CaY2Te4 (111) surface (P2/m) / DFT (r2SCAN) / IP 5.24 eV
CuV2O6 (P-1) / HSE06, on the structure from r2SCAN / high-frequency relative permittivity 4.50
Li3TiIn4 (P4/mmm), (110) surface / DFT (r2SCAN) / surface energy γ 0.77 J m⁻²
Ti5In2Sn (I4/mmm) / DFT (r2SCAN) / CIELAB a* − b* -3.6
LaNi3Si2 (P63/mmc) / anisotropic Eliashberg theory in r2SCAN / anisotropic Eliashberg Tc (r2SCAN) 1.5 K
Ag2HgSnTeSe3 (P1) / r2SCANh / net magnetic moment μ 0.00 μB per atom
ZrTaO4 (P21/c) / DFT (r2SCAN) (remark: the magnetic order is undecided) / net magnetic moment μ 0.08 μB per atom
Pu3Al (Pm-3m) / r2SCAN, with a core hole / average Al 2p3/2 core-electron binding energy (CEBE) in the core-hole approach 71.30 eV / ΔEB of Al 2p3/2 (max − min over sites) 0.00 eV
SnS2O6F2 (P21/c) / PBE0 / net magnetic moment μ 0.00 μB per atom
Ag2SiO3 (P212121) / Boltzmann equation in r2SCAN / fraction of the phonon thermal conductivity carried by interband tunneling at 300 K (r2SCAN BTE) 29.55 % / ratio of maximum to minimum directional lattice thermal conductivity at 300 K from the Boltzmann transport equation with the r2SCAN functional 1.85 / lattice thermal conductivity along the least conductive direction at 300 K (r2SCAN) 1.07 W/m-K / average relative linewidth ⟨Γ/ω⟩ at 300 K from the r2SCAN phonon Boltzmann equation 4.36 % / average lattice thermal conductivity at 300 K from the Boltzmann transport equation with r2SCAN 1.48 W/m-K
TiNiSb (F-43m) / DFT (r2SCAN) / atomic volume 17.3 Å3/atom [observed: volume 16.87 Å³/atom (diffraction)]
CuZn2GaTe4 (001) surface (I-42m) / r2SCAN+rVV10 / surface energy γ 0.59 J m⁻²
CuBe2GaS4 (102) surface (I-4) / DFT (r2SCAN) / surface energy γ 0.63 J m⁻²
NbCuGe (Pnma) / r2SCAN, for the best-conducting or the mean polarisation (remark: above a zero of ε1 at 0.16 eV that is too damped to count) / lowest plasmon energy ħω_p (highest-conductivity or averaged polarization) 19.55 eV
joséite-A (Bi4TeS2) / r2SCAN+rVV10 / shear elastic modulus 20 GPa / Young's modulus E 52 GPa
CaGa2O4 (P21), gap: G0W0 / G₀W₀@r2SCAN / minimum vertical gap from one-shot GW before the excitonic correction 5.71 eV
Mg2Sn3O8 (P63mc) / r2SCAN, from the elastic constants / longitudinal sound velocity vl (polycrystalline average) 6.20 km s⁻¹ / vt (polycrystal) 3.35 km s⁻¹ / Debye temperature (TD) derived from the elastic tensor 473 K
K4Fe2O5 (P21/c), gap: HSE06, wavelength: 248, period: 100, width: 30, height: 150 / Meep, on r2SCAN with the gap of HSE06 / ER of the wire-grid polarizer (WGP) at 248 nm 15.8 dB / 248 nm transmittance as a wire-grid polarizer 55 %
Ca2BiO4 (Pbam) / Meep, on r2SCAN / ER of the wire-grid polarizer (WGP) at 248 nm 13.6 dB / 248 nm transmittance as a wire-grid polarizer 62 %
MgSc4S7 (Cm) / hybrid DFT (HSE06) / calculated bandgap energy 1.35 eV
Ag5Cr2F12 (P-1), gap: HSE06, wavelength: 193, period: 100, width: 30, height: 150 / r2SCAN, with independent particles / thin-film refractive index (n) at λ = 193 nm 1.94 / k (film, λ = 193 nm) 0.23
antiperovskite Ti3InC (Pm-3m) / DFT (r2SCAN) / lowest principal value of ρe-ph at 300 K from the r2SCAN functional 43.12 μΩ·cm
DyPt8P2 (C2/m), (001) surface / DFT (r2SCAN) / surface energy γ 1.15 J m⁻²
SrMgH4 (Cmc21) / Boltzmann equation in r2SCAN / wave-like tunneling fraction of the lattice thermal conductivity at 300 K calculated with r2SCAN 8.32 % / ratio of maximum to minimum directional lattice thermal conductivity at 300 K from the Boltzmann transport equation with the r2SCAN functional 2.77 / lattice contribution to the thermal conductivity along the least conducting axis at 300 K, calculated by solving the BTE with the r²SCAN functional 1.92 W/m-K / average frequency-normalised phonon broadening at 300 K at the r2SCAN level 6.7 % / average lattice thermal conductivity at 300 K from the Boltzmann transport equation with r2SCAN 3.36 W/m-K
SrMgV(PO4)2 (01-1) surface (P-1) / r2SCAN+U / surface energy γ 0.65 J m⁻²
ferroelectric orthorhombic HfO2 / hybrid DFT (HSE06) / calculated direct band gap 6.33 eV [observed: HfO2 (phase not stated): smallest direct gap 5.9 eV]
La2TeS2 (P-3m1) / HSE06+D3 / net magnetic moment μ 0.00 μB per atom
FeIrO4 (I41md) / r2SCAN+U, harmonic / lowest optical phonon frequency at Γ from r2SCAN+U (negative if imaginary) 126 cm^-1 / highest zone-centre mode frequency from r²SCAN+U, neglecting LO–TO splitting 701 cm^-1 / r2SCAN+U frequency of the lowest cell-doubling zone-boundary phonon (imaginary modes listed as negative) 87 cm^-1 / imaginary soft-mode frequency from r2SCAN with a Hubbard U correction (most negative value, 0 if none) 0 cm^-1 / highest r2SCAN+U phonon frequency 714 cm^-1 / r²SCAN+U mean phonon frequency ⟨ω⟩ 388 cm^-1
Sc4C3 (I-43d), wavelength: 850, thickness: 800, diameter: 10, bias: 2.8, gap: HSE06, bands: hse06, electron mobility: 120 / HSE06, without spin-orbit coupling (remark: with an input set by hand) / calculated energy gap of the photodiode's absorbing layer 0.97 eV
Sb2TeSe2 (R-3m), temperature: 300, bands: hse06, doping: 19 / r2SCAN's bands fitted to HSE06's (with spin-orbit coupling) / band gap (+) or band overlap (−) of the band structure used, in HSE06 with SOC 0.51 eV
ZrNb3C4 (R-3m) / DFT (r2SCAN) / shear elastic modulus 206 GPa / Young's modulus E 499 GPa
Zr4Rh2N (Fd-3m) / r2SCAN, from the Fermi surface / average plasma frequency 1.95 eV